DFT results

DFT-PBEsol run on Cs₄Au₆S₅ (space group P31m, No. 157), (0001) in-plane biaxial strain of +3% finished: lattice strain Δd/d0 of the (0001) planes = -3.782 %
vdW-DF run on In₃Ga₃P₂As₄ (space group Pm, No. 6) finished: formation energy = -0.30 eV atom⁻¹
DFT (LDA) run on PtCuAl (space group Fmmm, No. 69) (remark: doubtful: it includes the strain energy of another functional's geometry) finished: formation energy = -0.24 eV atom⁻¹
DFT-PBEsol run on ZrCl2 (space group Fm-3m) finished: density of states within about 0.2 eV of the Fermi energy = 1.677 states/eV per atom, mean carrier speed at the Fermi energy = 1.607 10⁵ m/s, direction-averaged Drude plasma frequency = 2.684 eV, ρ0λ averaged over transport directions = 11.70 10⁻¹⁶ Ω m²
GFN1-xTB (tight binding) run on GeC₅ (space group P3m1, No. 156), (0001) biaxial strain, ε∥ = +2.4%, ε⊥ = 0 (remark: doubtful) finished: effective mass of electrons = 0.77 m0
DFT (LDA) run on CsCl (space group Pm-3m, No. 221), (110) in-plane biaxial strain of -4.5% finished: volume = 29.5 Å³/atom [measured: unstrained CsCl (Pm-3m): volume 35.04 Å³/atom (diffraction)]
WC run on InB₇N₈ (space group Cm, No. 8) (remark: doubtful: it includes the strain energy of another functional's geometry) finished: formation energy = -1.07 eV atom⁻¹
DFT-PBE run on cubic InN finished: G_VRH = 51.85 GPa, Hill Young's modulus EH = 136.1 GPa, elastic tensor component C11 = 158.5 GPa, elastic tensor component C12 = 102.2 GPa, elastic tensor component C44 = 77.94 GPa